{"compound": "Ni3TeO6", "space_group": "R3", "method": "r2SCAN+rVV10", "ΔEf [eV per atom]": -1.23, "measured": "formation enthalpy -1265 kJ/mol (powder, 298 K, transpiration vapour pressure)"}
{"compound": "calcite-type FeBO3", "space_group": "R-3c", "method": "BEEF-vdW", "ΔEf [eV per atom]": -1.82}
{"compound": "monoclinic WO2", "method": "rev-vdW-DF2", "ΔEf [eV per atom]": -2.08, "measured": "formation enthalpy -563 kJ/mol (298 K)"}
{"compound": "CsLiSO4", "space_group": "Pnma", "method": "vdW-DF3-opt2", "ΔEf [eV per atom]": -2.02}
{"compound": "BaTe4O9", "space_group": "C2/c", "method": "r2SCAN, corrected for spin-orbit coupling", "ΔEf [eV per atom]": -1.44}
{"compound": "orthorhombic perovskite SrPbO3", "method": "DFT (PBE)", "ΔEf [eV per atom]": -1.70, "measured": "formation enthalpy -949.4 kJ/mol (powder, 298.15 K, isoperibol solution calorimetry in 6M HCl)"}
{"compound": "HfAu2", "space_group": "I4/mmm", "method": "r2SCAN0", "ΔEf [eV per atom]": -0.61}
{"compound": "pyrite-type SiAs2", "space_group": "Pa-3", "method": "revPBE+D3", "ΔEf [eV per atom]": -0.05, "measured": "SiAs2 (Pbam): formation enthalpy -11.1 kJ/mol, or -0.03835 eV/atom (298 K, direct synthesis drop calorimetry)"}
{"compound": "Ni2MnIn", "space_group": "Fm-3m", "method": "LAK", "ΔEf [eV per atom]": -0.19, "measured": "formation enthalpy -98 kJ/mol, or -0.254 eV per atom (give or take 0.021, by direct reaction calorimetry)"}
{"compound": "BiTeI", "space_group": "P3m1", "method": "rVV10", "ΔEf [eV per atom]": -0.35, "measured": "formation enthalpy -82.58 kJ/mol (298 K, EMF data of Aliev and Babanly 2008)"}
{"compound": "kyawthuite (BiSbO4)", "method": "vdW-DF3-opt2", "ΔEf [eV per atom]": -1.50}
{"compound": "PrPt", "space_group": "Pnma", "method": "vdW-DF2", "ΔEf [eV per atom]": -1.34, "measured": "PrPt (Cmcm): formation enthalpy -206.9 kJ/mol (298 K, high temperature calorimetry)"}